According to GGA-PBEsol, Ba2La4S7O in R3m has a mean electron effective mass of 0.68 m_e.
According to HSE06, Co3NiSi2 in P-4m2 has a calculated band gap of 0.00 eV.
At the GGA-PBEsol level, BeCd₄SSe₄ in #44 shows a bulk modulus of 58 GPa.
At the GGA-PBEsol level, MgNaO₂Rb in #15 shows a lowest optical phonon at the zone centre (negative if imaginary) of 53.73 cm⁻¹, a mean electronic relative permittivity of 3.103 and a long-wavelength refractive index (mean over directions) of 1.762.
According to AM05, AlIn3PAs3 in Cm (remark: doubtful: it includes the strain energy of another functional's geometry) has a formation energy of -0.07 eV/atom.
At the HSE06 level, C₂NNbZr₂ in #139 shows a formation energy of -1.08 eV/atom.
According to LDA, ScSnTe in #129 (at 2 gigapascals) (remark: without LO-TO splitting) has a highest zone-center phonon frequency of 214 cm-1.
At the MACE-MPA-0 (machine-learned potential) level, V2IrCu in P4/mmm shows a bulk modulus of 182 GPa.
At the PET-OMat-S (machine-learned potential) level, L12 Co₃Ti ((110) plane strained biaxially by +2.4%, remaining dimensions unchanged) shows a lowest optical phonon at the zone centre (negative if imaginary) of 150.9 cm⁻¹.
At the rVV10 level, orthorhombic silicon(IV) sulfide shows a volume of 24.4 Å³/atom. Experimentally, SiS2 (Ibam) has a volume of 24.65 Å³/atom (diffraction).
According to HISS, CGe₃Pb₂Sn₂ in #25 has a volume of 25.8 Å³/atom.
At the MACE-MPA-0 (machine-learned potential) level, AgLiSe₆Sr₂Y₂ in #38 shows a lowest optical phonon at the zone centre (negative if imaginary) of 39.71 cm⁻¹.
According to r²SCAN, ferroelectric orthorhombic zirconium oxide (under +3.6% shear between [001] and [010]) has a mean distance to the nearest neighbour of 2.068 Å, a shortest distance from Zr to its first shell of neighbours of 2.028 Å and a longest distance from Zr to its first shell of neighbours of 2.300 Å.
At the HSE06 level, Al4P3As in Amm2 (-3% biaxial strain in the (010) plane) shows a calculated smallest direct gap of 1.634 eV.
According to r2SCAN+D3(BJ), FLi₂O₂Rh in #164 has a formation energy of -2.03 eV/atom.
According to LDA, MgV4GaC2 in P-6m2 has a density of states within about 0.2 eV of the Fermi level of 0.531 states/eV per atom.
At the PET-OMat-S (machine-learned potential) level, double perovskite Ba₂NbO₆Sc shows a mean lattice thermal conductivity at 300 K of 5.248 W/(m K) and a mean lattice thermal conductivity at 300 K with a single isotope of each element of 5.261 W/(m K).
According to HSE06, CuRuZnZr in #47 has a lowest optical phonon at the zone centre (negative if imaginary) of 117.4 cm⁻¹.
According to PET-OMAD-S (machine-learned potential), SrY₃Zn₂ in #123 has a shear modulus (Hill average) of 22.06 GPa, a Young's modulus (Hill average) of 55.06 GPa, an elastic constant C11 of 66.10 GPa, an elastic constant C12 of 20.75 GPa, an elastic constant C13 of 25.95 GPa and an elastic constant C33 of 51.37 GPa.
At the LDA level, 2H-Si₀.₅Ge₀.₅ (under +2.4% shear between [112̄0] and [0001]) shows a calculated smallest direct gap of 0.433 eV.
At the GGA-PBEsol level, Cu₃Ni₂Pt in #187 shows a density of states within about 0.2 eV of the Fermi level of 0.784 states/eV per atom, a shear modulus (Hill average) of 79.12 GPa, a Young's modulus (Hill average) of 210.5 GPa, an elastic constant C11 of 358.8 GPa, an elastic constant C12 of 164.4 GPa and an elastic constant C13 of 119.7 GPa.
According to GGA-PBEsol, CaPt₂Y in #123 (uniaxial strain ∥ [001]: +1.5%, transverse dimensions constant) (remark: without LO-TO splitting) has a highest zone-center phonon frequency of 228 cm-1.
At the r²SCAN level, BaAlGaSe4 in Ama2 (+1.5% uniaxial strain along [001]) shows an energy relative to the unstrained cell of 1.501 meV/atom and a uniaxial stress, positive in tension of 1.099 GPa.
At the HSE12s level, WMoSn in I4/mmm (+1% biaxial strain in the (001) plane) shows a calculated band gap of 0.00 eV.